[DFT-PBEsol] ZrTiO4 (Pmma), Nb substituting for Ti, 1 in 8: substitution energy = 1.22 eV
[DFT (LDA)] Ge2SiN4 (P21/m), (010) surface, 4.5 Å film: average nearest-neighbor distance ⟨dNN⟩ = 1.730 angstrom, separation of the film's two opposite outermost atomic planes = 3.688 angstrom, closest atom–atom distance = 1.618 angstrom
[DFT-HSE06] WO3 (Pm-3m), neutral O interstitial, 32-atom cell (remark: doubtful): calculated largest gap near EF = 1.042 eV [measured: undoped WO3 (P21/c): band gap 2.7 eV]
[DFT-PBEsol] ordered Sn0.125Si0.875 (P3m1), neutral Sn vacancy, 32-atom cell, Si-rich growth conditions: E_form = 2.55 eV
[DFT-PBEsol] (010) ordered W0.6Mo0.4 surface (Fmmm), 8.9 Å thick: E_surf = 3.39 J m⁻²
[DFT-PBE] fergusonite YNbO4 (C2/c): unit-cell parameter a = 7.140 angstrom, unit-cell edge length b = 11.09 angstrom, c = 5.128 angstrom, conventional-cell β = 132.0 ° [measured: a = 7.645, b = 10.999, c = 5.317 Å (structure refinement by Weitzel & Schröcke, on the paper's own axes)]
[MACE-MPA-0 (machine-learned potential)] C7Si (P-43m): bulk modulus = 268 GPa
[PET-OMat-S (machine-learned potential)] Ni2Cu3Al5 (Cm), (010) surface, 8.0 Å film: E_surf = 1.53 J m⁻²
[SevenNet-0+D3(BJ) (machine-learned potential)] anti-CdCl2-type Cs2O (R-3m), (11-20) surface, 10.3 Å film: E_surf = 0.32 J m⁻²
[DFT-PBE] (100) NNbTa surface (P4/nmm), 4.7 Å thick: work function = 3.77 eV
[DFT-PBEsol] Al2Cd3HgPd2 (Pm): theoretical density = 9.088 g/cm³, average nearest-neighbor distance ⟨dNN⟩ = 2.654 angstrom, unit-cell parameter a = 6.738 angstrom, unit-cell edge length b = 3.197 angstrom, c = 6.859 angstrom, conventional-cell β = 95.63 °
[PET-OMat-S (machine-learned potential)] CoNi2Si6 (Immm), (001) surface, 11.4 Å film: E_surf = 1.31 J m⁻²